Computed values

rock-salt gallium(III) antimonide by r²SCAN => density of electronic states g(E) within roughly 0.4 eV on either side of the Fermi level 0.517 states/eV per atom
BaS3 (barium trisulfide) (space group Aea2), (100) surface, 10.3 Å film by HISS => computed minimum vertical band gap 2.634 eV; vs measured: BaS3 (P-421m): optical gap = 2.6 eV (give or take 0.1, at room temperature, from a Tauc plot of transmittance, on a polycrystalline film)
O6TaTi2(001) surface (space group P42/mnm), 8.9 Å film by PBEsol+DMFT => largest persistent d-electron local moment in the paramagnet 0.902 Bohr magnetons, maximum equal-time d-shell moment 1.386 Bohr magnetons
Li4S3Se3Si2 (space group P1) by LDA (remark: doubtful) => effective mass of electrons 0.49 m_e
Al3As8GaSr6 (space group P1) by PET-OMAD-S+D3(BJ) (machine-learned potential) => transverse wave speed cT in a polycrystalline solid 2.523 km/s, Debye temperature ΘD from the average sound velocity 284.6 K
Nb3Rh7 (space group P-1), neutral niobium on the rhodium site (Nb_Rh) (site 1 of 4), 30-atom cell, Nb-rich by r²SCAN => energy of formation 0.33 eV
Zr2TaSe6 (space group R-3), sheet, 1 layer by vdW-DF2 => cleaving energy 0.28 J m-2
O4VZr (space group P2/c) by SOGGA11 => largest on-site spin moment 0.928 Bohr magnetons